* MgZn3O4 (space group No. 8), (010)-oriented surface: the study of adsorption in HSE06 (starting from r²SCAN's structures) adsorption energy E_ads of H2O calculated with the HSE06 hybrid functional -1.41 eV
* Y10Pb3Sn3 (space group No. 189): r²SCAN atomic volume 29.0 Å³ per atom
* TaZn7Ge8As12P4 (space group No. 1): HSEsol volumetric mass density 5.36 g/cm3, decomposition energy ΔEd (compound minus competing phases) 131 meV/atom
* Ba2SrTeO6 (space group Fm-3m), (111) surface: r²SCAN surface energy γ 1.08 J/m²
* Sc4AsS2 (space group No. 63), (001)-oriented surface: r²SCAN+rVV10 work function Φ 3.42 eV
* WSiO5 (space group C2/c): G₀W₀@r²SCAN (with r²SCAN's spin-orbit coupling added) minimum vertical band gap from one-shot GW with spin-orbit coupling 4.22 eV, calculated energy of the minimum direct gap above Eg in G₀W₀ with SO coupling 0.00 eV
* Zn2V2O7 (space group No. 2): r²SCAN bulk modulus 109 GPa; vs observed: Zn2V2O7 (C2/c): bulk modulus 58 GPa (powder, synchrotron XRD under pressure)
* AgIn3As2Se2 (space group No. 42), neutral V_Ag: r²SCAN+rVV10 change in net magnetic moment per vacancy 0.00 μB